Q: What does MS2 give for rutile titania?
A: The computed band-gap energy is 2.20 eV.
In experiments on it, the band gap is 3.03 eV (rutile, direct forbidden).

Q: What does rev-vdW-DF2 give for Cu2CeSi2 [I4/mmm, no. 139]?
A: The mean atomic volume is 16.2 Å³ per atom.
Experimentally, Cu2CeSi2 (I4/mmm) has a volume of 16.59 Å³/atom (198 K, diffraction).

Q: What does optB86b-vdW give for KLuW2O8 (KLuW) [C2/c, no. 15]?
A: The mean atomic volume is 12.9 Å³ per atom.
When it is measured, the volume is 12.78 Å³/atom (293 K, diffraction).

Q: What does rev-vdW-DF2 give for In(OH)3 (indium(III) hydroxide) [R-3, no. 148]?
A: The mean atomic volume is 9.1 Å³ per atom.